First-principles data

Compound & Symmetry & Case & Theory & Remark & Heat of formation [eV atom⁻¹] & experiment \\
\hline
elpasolite cesium sodium lanthanum chloride & Fm-3m, No. 225 & - & PBEsol & - & -2.19 & formation enthalpy -2391 kJ/mol (ideal cryolite (elpasolite), cubic, single crystal, 298 K, solution calorimetry with thermochemical cycle) \\
FeCo4Ni4 & I4/mmm, No. 139 & - & PET-OMat-S (machine-learned potential) & - & -0.02 & - \\
Ag3CuIn3 & P63/mmc & - & PET-OMAD-S (machine-learned potential) & - & 0.02 & - \\
ordered W0.5Mo0.5S0.75Te1.25 & P3m1, No. 156 & - & LDA & doubtful: it includes the strain energy of another functional's geometry & -0.45 & - \\
CaPd4In2 & P42/mnm & - & r2SCAN+rVV10 & - & -0.56 & - \\
Ta2Al3 & Fdd2, No. 43 & - & LDA & doubtful: it includes the strain energy of another functional's geometry & -0.20 & Ta2Al3 (phase not stated): formation enthalpy -94.6 kJ/mol (298 K, Knudsen effusion mass spectrometry) \\
ScAgTiSe4 & Imma & - & r2SCAN & - & -1.28 & - \\
Mg2LaInSi & I4mm, No. 107 & - & PBEsol & - & -0.40 & - \\
Cd2SnSe4 & I-4, No. 82 & - & PBEsol & - & -0.45 & - \\
Be4Sn4P4Bi3Sb & P1, No. 1 & - & r2SCAN & - & -0.06 & - \\
Li2S (lithium sulphide) & P6_3/mmc, No. 194 & - & r2SCAN & - & -1.36 & Li2S (Fm-3m): formation enthalpy -1.525 eV/atom (298 K) \\
FeOsIn6 & Pmn2_1, No. 31 & - & PET-OMat-S (machine-learned potential) & - & 0.03 & - \\
SrMg2Rh2 & I4/mmm, No. 139 & - & TM & doubtful: it includes the strain energy of another functional's geometry & -0.16 & - \\
Ni2AgAl3 & P3m1, No. 156 & - & HSE06 & doubtful: it includes the strain energy of another functional's geometry & -0.19 & - \\
ordered Hf0.4Zr0.6S0.2Se1.8 & Cm, No. 8 & - & LDA & doubtful: it includes the strain energy of another functional's geometry & -1.43 & - \\
In4Al2P3Sb2As & R3, No. 146 & - & PET-OMat-S (machine-learned potential) & - & -0.19 & - \\
Ta2Te3 & P2_1/m, No. 11 & - & r2SCAN+D3(BJ) & - & -0.35 & - \\
CoNiAuAgSn4 & Cm & - & AM05 & doubtful: it includes the strain energy of another functional's geometry & -0.15 & - \\
ordered Hf0.5Zr0.5Ir2 & F-43m, No. 216 & - & LDA & - & -0.67 & - \\
Ga2AlAsS3 & Cm, No. 8 & - & vdW-DF-cx & doubtful: it includes the strain energy of another functional's geometry & -0.73 & - \\
Cs2K4I5Br & Amm2, No. 38 & - & AM05 & doubtful: it includes the strain energy of another functional's geometry & -1.57 & - \\
Ta4Co5IrAl6 & Fmm2, No. 42 & - & PET-OMat-S (machine-learned potential) & - & -0.25 & - \\
RuPd5GeSi2 & Amm2, No. 38 & - & r2SCAN & - & -0.52 & - \\
Sr3Pt4Zn4 & I-43m, No. 217 & - & r2SCAN & - & -0.71 & - \\
BaCuSn & C2/m, No. 12 & - & rMS-RPBEl & doubtful: it includes the strain energy of another functional's geometry & -0.43 & - \\
ordered Mg0.5Cd0.5S & Cm, No. 8 & - & PET-OMat-S (machine-learned potential) & - & -1.03 & - \\
Pd3Au4Cu & C2/m, No. 12 & - & vdW-DF3-opt1 & doubtful: it includes the strain energy of another functional's geometry & -0.09 & - \\
Hf2ZrS4Te2 & C2/m, No. 12 & 2D form, 1-layer-thick film & SevenNet-0 (machine-learned potential) & doubtful: it includes the strain energy of another functional's geometry & -1.32 & - \\
In6Bi2SbSe3 & C2/m, No. 12 & - & PET-MAD-S 1.6 (machine-learned potential) & - & -0.31 & - \\
Cd3SSeTe & Imm2, No. 44 & - & MACE-MPA-0 (machine-learned potential) & - & -0.57 & - \\
HgZnSeTe & P3m1 & - & r2SCAN & - & -0.40 & - \\
ordered SrCuSb0.25As0.75 & I4mm, No. 107 & - & HSE06 & doubtful: it includes the strain energy of another functional's geometry & -0.80 & - \\